formula; space group; system; functional; remark; result; measured
PtPd₂In; P4/mmm; -; rev-vdW-DF2; -; "elastic modulus C13 153.6 GPa; elastic modulus C33 212.0 GPa; elastic modulus C44 81.80 GPa; ν_VRH 0.359; longitudinal sound velocity v_l (polycrystalline) 4.287 km s⁻¹; transverse elastic wave velocity in the polycrystal 2.009 km s⁻¹"; -
Mg₂PbZnSe₄; I-42m; -; DFT (LDA); -; cell volume per atom 26.9 Å³/atom; -
ZnAlGaSe₄; I-4; -; HSE06@PBE; -; computed electronic band gap 2.88 eV; -
Ba₂PdLi; R3m; -; LDA (VWN); -; "electronic density of states near the Fermi level (within about 0.2 eV) 0.977 states/eV per atom; average Fermi velocity 2.751 10⁵ m/s"; -
YNi₃Au₂; P6/mmm; -; HISS; -; electronic density of states near the Fermi level (within about 0.2 eV) 0.363 states/eV per atom; -
Tl₃FBr₂; Immm; -; DD-RSH-CAM; -; computed electronic band gap 3.03 eV; -
AgZnAlSe₃; Cm; -; MACE-MPA-0 (machine-learned potential); -; formation energy from the elements -0.64 eV/atom; -
chalcopyrite AgInSe2; I-42d; -; DFT-PBEsol; -; cell volume per atom 27.3 Å³/atom; volume 27.00 Å³/atom (diffraction)
germanium diphosphide; Pa-3; -; MACE-MPA-0 (machine-learned potential); -; cell volume per atom 18.1 Å³/atom; -
Mg₃ZnO₄; R-3m; -; DFT (LDA); -; cell volume per atom 9.2 Å³/atom; -
HCFC-31; P2₁; pressurized to 2 GPa; HSE06+D3; -; "unit-cell parameter a 4.877 Å; lattice constant b 3.943 Å; c-axis length 6.411 Å; density 1.944 g/cm³; mean nearest-neighbor separation 1.276 Å; shortest C–neighbor distance in the first coordination shell 1.083 Å"; CH2ClF (P21): a = 6.768, b = 4.148, c = 5.021 Å (30 K, neutron powder diffraction, on the paper's own axes)
CuRh₃Al₄; Pmmm; -; DFT-PBEsol; -; resistivity ρ at 300 K 12.8 μΩ·cm; -
Rb₂Li₂TeSe; Imma; +2% strain applied along the [001] axis; hybrid DFT (HSE06); -; "computed minimum direct band gap 3.021 eV; strain energy E_s 0.759 meV per atom; tension-positive uniaxial stress 0.397 GPa"; -
Y₂ScInN₄; P4/mmm; (001) plane strained biaxially by +3%, remaining dimensions unchanged; DFT (r2SCAN); -; lowest zone-center optical phonon frequency (negative if imaginary) -214.4 cm^-1; -
1T-HfSe2; P-3m1; +1.5% biaxial strain in the (0001) plane, other dimensions held; HSE06+D3(BJ); -; computed minimum direct band gap 2.200 eV; unstrained HfSe2 (1T, P-3m1): smallest direct gap 2.02 eV (reflectivity)
Sr₄Br₇Cl; Pm; -; hybrid DFT (HSE06); -; cell volume per atom 35.3 Å³/atom; -
Be2Mg2STe3; Pmm2; -; DFT-PBEsol; -; "lowest zone-center optical phonon frequency (negative if imaginary) 35.20 cm^-1; mean clamped-ion dielectric constant 6.326; direction-averaged n(0) 2.515"; -
MgY₂ScAs; P4/mmm; -; DFT-PBEsol; -; formation energy from the elements -0.39 eV/atom; -
Pb₃CdS₂Se₂; R3m; -; hybrid DFT (HSE06); -; computed electronic band gap 0.93 eV; -
Cs2Hg3Ti2S8; P-1; -; MACE-MPA-0 (machine-learned potential); without LO-TO splitting; highest phonon wavenumber at q = 0 (without LO–TO splitting) 411 cm^-1; -
MgBeGe₂As₄; I-4; -; DFT (r2SCAN); -; "elastic modulus C13 49.65 GPa; elastic modulus C33 107.7 GPa; elastic modulus C44 51.06 GPa; ν_VRH 0.255; longitudinal sound velocity v_l (polycrystalline) 5.192 km s⁻¹; transverse elastic wave velocity in the polycrystal 2.976 km s⁻¹"; -
Ta₂IrPtCu₂Al₂; P-4m2; -; PET-MAD-S 1.6 (machine-learned potential); -; cell volume per atom 14.8 Å³/atom; -
Ga₂AlPSb₂; P3m1; under biaxial strain of -1% in the (10-10) plane; DFT-PBEsol; without LO-TO splitting; highest phonon wavenumber at q = 0 (without LO–TO splitting) 350 cm^-1; -
4H-elemental silver; P6₃/mmc; under biaxial strain of +1% in the (0001) plane; EAM (force field); -; lowest zone-center optical phonon frequency (negative if imaginary) 56.69 cm^-1; -
HfTi₂Fe₃Al₆; Imm2; -; DFT (r2SCAN); -; "density 6.073 g/cm³; mean nearest-neighbor separation 2.575 Å; unit-cell parameter a 4.265 Å; lattice constant b 12.79 Å; c-axis length 6.051 Å; average nearest-neighbor distance at the 14-coordinate Fe site 2.789 Å"; -
BaSr2Pb3Se6; C2/m; -; DFT-PBEsol; -; bulk modulus B 48 GPa; -
LiTeF₆; Fm-3m; -; DFT (r2SCAN); -; "density 3.300 g/cm³; mean nearest-neighbor separation 1.962 Å; unit-cell parameter a 7.938 Å"; -
LaTi₃; P-6m2; -; DFT (r2SCAN); -; formation energy from the elements 0.27 eV/atom; -
magnesium boron nitride; P4/mmm; (001) plane strained biaxially by +1.6%, remaining dimensions unchanged; DFT (r2SCAN); -; computed electronic band gap 0.54 eV; -
Mo₂IrSi₃; P4/mmm; under biaxial strain of +2% in the (110) plane; PET-OMat-S (machine-learned potential); without LO-TO splitting; highest phonon wavenumber at q = 0 (without LO–TO splitting) 327 cm^-1; -
RhSbSe; P213; -; PET-MAD-S 1.6 (machine-learned potential); without LO-TO splitting; highest phonon wavenumber at q = 0 (without LO–TO splitting) 241 cm^-1; -
Mg2ScCu; P4mm; -; r2SCAN+SOC; -; computed electronic band gap 0.00 eV; -